Simulation summary

| Formula | Space group | System | Theory | Remark | Top optical phonon [cm-1] | observed |
|---|---|---|---|---|---|---|
| WSSe | - | 2D slab | DFT (PBEsol) | without LO-TO splitting | 419 | - |
| AgI | F-43m | started as zinc blende | DFT (PBEsol) | without LO-TO splitting | 107 | AgI (P63mc): highest zone-centre phonon = 112 cm⁻¹ (nanostructure, Raman scattering) |
| Cd2SeTe | P3m1 | - | Stillinger-Weber (force field) | without LO-TO splitting | 241 | - |
| Cu2HgHfS4 | I-42m | - | DFT (PBEsol) | without LO-TO splitting | 371 | - |